Simulation summary

glassy InGaZnO4, O atom (bonded to 2 In and 1 Zn; 2.64 Å from the defect) at an O vacancy holding two H (charge 0; as two H on metals; the missing O was bonded to 1 Ga and 3 Zn; nearest metals Zn at 1.7 Å, Zn at 1.9 Å, Zn at 2.5 Å, Ga at 3.1 Å and In at 3.4 Å) by r²SCAN (remark: not checked against measurements; a learned potential made the glass; with the core hole its sign may differ) -> O 1s binding energy shift in the initial-state approximation, relative to the O mean in the pristine film -0.67 eV, initial-state contribution to the O 1s binding energy shift, referenced to the same atom with no defect present -0.32 eV
the reaction CH3N* → CH3* + N* on Si/Ti-terminated C54-TiSi2(131) (axes a < b < c) by r2SCAN+rVV10//rev-vdW-DF2 (remark: not checked against measurements) -> reaction energy with each species adsorbed separately -0.32 eV
SiGe (F-43m) with Ga replacing 1.56% of the Si atoms (3.7×10²⁰ cm⁻³), ordered alloy, neutral dopants in a periodic supercell, undoped r2SCAN lattice parameters by r²SCAN (remark: the same calculation in HSE06 missed its lab check) -> relative change in the optical effective mass due to spin-orbit coupling for the undoped host at the same hole density in the rigid-band approximation 14 %
decomposition of surface-bound (CH3)3CN to surface-bound CH3C(CH2)(CH3)N and hydrogen adatom on W(110) by r2SCAN+rVV10//rev-vdW-DF2 (remark: not checked against measurements) -> reaction energy with each species adsorbed separately -0.48 eV
near-interface Si dangling-bond defect backed by one N and two C at nitrided SiO2 on 4H-SiC(11-20), 0.6 Å into the 4H-SiC from interface 2, total charge +1, reaction: Si-H → bare Si + H in a nearby bond by HISS + transition-state theory with a kT/h prefactor (remark: one path at one site in one model; the bonds that change differ from those named; an end point may not be fully relaxed; the same calculation in HSE06 missed its lab check) -> log10 of the ZPE-corrected reverse rate constant in s⁻¹ at 125 °C 10.0, log10 of the ZPE-corrected reverse rate constant in s⁻¹ at 400 °C 11.4
free pair of neutral lanthanum and hafnium atoms, lowest state identified, spin-unrestricted SCF by scalar-relativistic CCSD(T) (remark: unlike r2SCAN's) -> number of spin-up minus spin-down electrons with the atoms 0.7 Å apart 3
amorphous Si3N4 functionalized with NH2 (4.3/nm²) and NH (4.3/nm²), etch step (*N)3Si(NH2) + HF(g) → (*N)2SiF(NH2) + *NH (HF breaking the Si-N back bond), Si site, reactant r(Si-N) = 1.72, 1.75, 1.77, 1.77 Å, rupture of the 1.77 Å bond, A_cell = 1.16 nm² by RPBE//r2SCAN+rVV10 (remark: r2SCAN+rVV10 missed its lab check on barriers; a higher saddle may lie on the way; its edge-sharing tetrahedra may be unusually reactive; one patch of a glass that a learned potential made; one site of one small amorphous model; the saddle covers only a later part of the step; the surface is metastable, as it has a lower form) -> barrier height ΔE‡ above the adsorbed pre-reaction complex 2.00 eV, transition-state energy relative to the separated reactants 1.35 eV
wurtzite-type Al0.67Sc0.33N with lanthanum substituted on 16.7% of the cation sites, (0001) film, εxx = εyy = -3%, single SQS cell (Al24Sc16La8N48), single ferroelectric domain by LDA (remark: the same calculation in r2SCAN+rVV10 missed its lab check) -> effective d33 of a film clamped by its substrate, along the film normal 7.52 pm/V
β-ZrF4(100) with one added ZrF4 unit, ligand transfer F* + SiCl2(CH3)2 → Cl* + SiFCl(CH3)2, which hands Cl to the added Zr atom (originally bonded to 6 F), 1.54 nm² cell by r2SCAN+rVV10 -> ZPE(TS) − ZPE(adsorbed state) 0.00 eV, ZPE(TS) − ZPE(separated reactants) 0.04 eV, zero-point vibrational energy correction to the adsorption energy before reaction 0.03 eV, zero-point correction to ΔEr, non-interacting reactants to non-interacting products 0.01 eV
an adlayer of atomic O on Si-terminated IrSi(011) (axes b < a < c), 1.57 nm² cell by rev-vdW-DF2 (remark: not checked against measurements; the surface itself rearranges) -> mean formation energy per adsorbate at 7.6 per nm², against O2(g) -2.54 eV, mean formation energy per adsorbate at 10.2 per nm², against O2(g) -2.49 eV
fragmentation of a free GeBr molecule into the Ge⁻ anion and atomic bromine upon electron capture by ωB97M-V//ωB97X-D3(BJ) (remark: not checked against measurements) -> thermochemical threshold Eth(0 K) 2.27 eV
aqueous [Ce(H2PO4)(H2O)7]²⁺ ion, square antiprismatic, doublet, ligand bound by 1 phosphoryl O, protonated at phosphoryl O ×2; ligand, in any protonation state: phosphate by B3LYP-D4/C-PCM with no outer waters -> highest harmonic vibrational frequency 3839 cm-1
copper(210) (space group Fm-3m), off-cut from (110), not reconstructed by RPBE on rescaled PBEsol geometries (remark: not checked against measurements) -> work function 4.12 eV; vs measured: work function = 4.37 eV ((210) face)
monoclinic (P21/c) Hf0.5Zr0.5O2 with Ti on 6.25% of the cation sites, clamped to the polar phase's (111) plane at +3% biaxial strain, in its own lowest orientation, one quasi-random Hf15Zr15Ti2O64 cell by r²SCAN (remark: not checked against measurements) -> mean static dielectric constant at fixed strain 22.0, static relative permittivity perpendicular to the film plane, strain held fixed, long axis inclined about 55° and twofold axis about 55° to the normal, the normal within the obtuse monoclinic angle 22.2, average high-frequency dielectric constant ε∞ 4.94, lowest principal clamped static permittivity ε^S 17.0, intermediate principal low-frequency dielectric constant at constant strain, ionic plus electronic 23.1, largest eigenvalue of the static dielectric tensor at fixed strain 25.9
breaking of the Si-O bond of Si(OH)3-OH with HF as the aqueous etchant, 1 further explicit water, etchant at 1 mol/L, associative path by ωB97M-V/SMD//B3LYP-D4 (remark: this method missed its lab check) -> Gibbs free energy of association of the separated reactants into the reactant complex at 25 °C 22.5 kJ/mol, ΔG_TS1 vs. isolated reactants (Si–F bond making plus 2 H transfers, T = 25 °C) 77.8 kJ/mol, ΔG(INT) vs. separated reactants (adduct, 25 °C) 18.5 kJ/mol, ΔG‡(TS2) with respect to the separated reactants for Si–O bond scission at 25 °C 18.7 kJ/mol, product-complex free energy at 25 °C, referenced to the free reactants -8.7 kJ/mol
α-quartz silicon(IV) oxide (space group P3221), magnesium-carbon pair (Mg_Si–C_O), charge 0, spin 1, about C1 symmetry, nucleus: Si with 4 O at 1.59 to 1.69 Å, 2.75 Å from the atom with the most spin by r2SCAN on HSE06 geometries (remark: the ground state is unsure; the isotropic part lacks core polarization) -> ²⁹Si isotropic hyperfine coupling constant -25.7 MHz, anisotropic ²⁹Si hyperfine constant b (A∥ = a + 2b) -1.86 MHz